When Zr5Sn3 (space group P63/mcm) is calculated with GGA-PBE, the ΔH_f is -0.57 eV/atom. As measured, it has a formation enthalpy of -569.6 kJ/mol (direct synthesis calorimetry).